We ran hybrid DFT (HSE06) on cubic Pb₂HfCaO₆ (F4̄3m) and found that its volume is 14.2 Å³/atom.
We ran hybrid DFT (HSE06) on monoclinic In₅Te₆ (C2/m) and found that its volume is 30.9 Å³/atom.
When monoclinic NaSb (P2₁/c) is calculated with DFT-PBEsol, the volume is 29.1 Å³/atom. In experiments on NaSb (P21/c), the volume is 29.80 Å³/atom (diffraction).
When hexagonal Al₃PdIr₂Zr₃ (P6̄2m) is calculated with r²SCAN-L, the volume is 17.5 Å³/atom.
We ran DFT-PBEsol on orthorhombic Co₂InAsP (Fmm2) and found that its volume is 14.5 Å³/atom.
When rhombohedral Rh₃Co₃Ti₂ (R3̄m) is calculated with PET-OMat-S (machine-learned potential), the volume is 13.0 Å³/atom.
When tetragonal V₂TiCN₂ (I4/mmm) is calculated with DFT-PBEsol, the volume is 8.9 Å³/atom.
When rhombohedral Gd₄Rb₃CsTe₈ (R3̄m) is calculated with DFT (r2SCAN), the volume is 38.9 Å³/atom.
When triclinic K₂Sb₂SSe₃ (P1) (pressure: 8 GPa) is calculated with DFT (r2SCAN), the volume is 24.0 Å³/atom.
We ran DFT (r2SCAN) on CuCNS (P63mc) (-3% uniaxial strain along [11-20]) and found that its volume is 16.7 Å³/atom. Measurements on unstrained CuCNS (Pbca) find a volume of 16.53 Å³/atom (diffraction).
We ran optB88-vdW on tetragonal lutetium disilicide (LuSi₂) (I4₁/amd) and found that its volume is 18.6 Å³/atom. When LuSi2 (P6/mmm) is measured, the volume is 16.44 Å³/atom (diffraction).
When tetragonal AuNb₈ (I4/mmm) is calculated with GFN1-xTB (tight binding), the volume is 18.0 Å³/atom.